Compound	Space group	System	Functional	Result	observed
B₂PSb	R3m	-	DD-r²SCANH	calculated smallest direct gap 1.740 eV	-
AlB₂P₂As	I4̄m2	+3% (100) biaxial strain, out-of-plane dimension fixed	revM11	calculated smallest direct gap 6.206 eV	-
3R-MoTe₂	-	at 6 GPa	B1WC	calculated smallest direct gap 1.871 eV	MoTe2 (P63/mmc) at ambient pressure: smallest direct gap 1.06 eV (spectroscopic ellipsometry)
Na2TaBiO6	R3	+0.8% biaxial strain in the (0001) plane	DFT (r2SCAN)	calculated smallest direct gap 2.056 eV	-
NaIrS₂	R3m	-	LDA (VWN)	calculated smallest direct gap 0.831 eV	-
double perovskite Sr₂AlTaO₆	-	+3% (110) biaxial strain	r²SCANh	calculated smallest direct gap 4.717 eV	-
Cs₂HfBr₂I₄	C2/m	-	DFT (PBEsol)	calculated smallest direct gap 2.096 eV	-
Ga₈P₇As	R3m	same cell size and shape as Al₈P₇As	hybrid DFT (HSE06)	calculated smallest direct gap 2.136 eV	-
CdI2-type SiS₂	P3̄m1	under uniaxial strain of -0.5% in the [112̄0] direction	ωB97X	calculated smallest direct gap 7.593 eV	-
LiZnSbO₄	I4̄	-	hybrid DFT (HSE06)	calculated smallest direct gap 3.856 eV	-
AlSiP	P3m1	-3% (0001) biaxial strain	PBEsol+D3(BJ)	calculated smallest direct gap 1.945 eV	-
Sb₂S₃	P1̄	-	rVV10	calculated smallest direct gap 1.813 eV	Sb2S3 (Pnma): smallest direct gap 1.72 eV (single crystal, direct, optical absorption)
AgTl₄AlSe₈	P4̄2m	same cell size and shape as AgIn₄AlSe₈	hybrid DFT (HSE06)	calculated smallest direct gap 0.726 eV	-
AgGaSe₂	R3̄m	-	HSE03	calculated smallest direct gap 0.996 eV	AgGaSe2 (I-42d): band gap 1.8 eV
Mg₃P₂	P3̄m1	-	DFT (r2SCAN)	calculated smallest direct gap 2.548 eV	Mg3P2 (Ia-3): band gap 1.6 eV (approximate value)
In₄GaAs₄Sb	I4̄m2	-	hybrid DFT (HSE06)	calculated smallest direct gap 0.219 eV	-
Sr₂AgAuO₄	C2/m	-	CAM-B3LYP	calculated smallest direct gap 5.976 eV; shear modulus (Hill average) 37.26 GPa; Young's modulus (Hill average) 98.41 GPa; Poisson's ratio (Hill average) 0.320; longitudinal speed of sound in a polycrystal 4.442 km/s; transverse speed of sound in a polycrystal 2.284 km/s	-
CdAl₄Sb₄S	R3m	-	HISS	calculated smallest direct gap 1.649 eV; hole mass (harmonic mean over directions) 0.254 m_e	-
AgP₂	P2₁/c	-	evGW0@r²SCAN	calculated smallest direct gap 1.191 eV	-
AgScSnS₄	Imma	-	hybrid DFT (HSE06)	calculated smallest direct gap 0.925 eV	-
PtTeI2	P21/m	-	GW (G0W0 from PBE)	calculated smallest direct gap 1.451 eV	-
TaIrSi	F-43m	-1.5% biaxial strain in the (001) plane	AK13	calculated smallest direct gap 1.460 eV	-
BaPbCl₄	P4/mmm	-	DD-RSH-CAM+SOC	calculated smallest direct gap 5.674 eV	-
Mg5OTe4	I-4m2	-	TASK	calculated smallest direct gap 4.290 eV	-
Zn₂SnGeN₄	I4̄	under uniaxial strain of -0.5% in the [001] direction	PBEsol0+SOC	calculated smallest direct gap 2.644 eV	-
CsCl-type CsI	Pm-3m	at 0.5 GPa	DFT (PBEsol)	calculated smallest direct gap 4.031 eV	CsI (B2 (CsCl type), Pm-3m): band gap 6.4 eV (at zero pressure)
KGeBi	R3m	same cell size and shape as KGeSb	DFT (r2SCAN)	calculated smallest direct gap 0.355 eV	-
Ba4Hf3SnO12	P4/mmm	-	mBJ	calculated smallest direct gap 4.491 eV	-
1T-SnS₂	-	at 3 GPa	rMS-RPBEl	calculated smallest direct gap 2.243 eV	SnS2 (CdI2 type, P-3m1) at ambient pressure: smallest direct gap 2.88 eV (single crystal, forbidden direct transitions, optical absorption)
GeSiC2	P-4m2	+1% biaxial strain in the (001) plane	GFN1-xTB (tight binding)	calculated smallest direct gap 3.078 eV	-
CsK₄CuO₂S	P4/mmm	same cell size and shape as RbK₄CuO₂S	evGW0@r²SCAN	calculated smallest direct gap 2.946 eV	-
CsAg₂YCl₆	R3̄	-	hybrid DFT (HSE06)	calculated smallest direct gap 4.733 eV; shear modulus (Hill average) 4.54 GPa; Young's modulus (Hill average) 12.25 GPa; elastic constant C11 24.36 GPa; elastic constant C12 13.03 GPa; elastic constant C13 7.95 GPa	-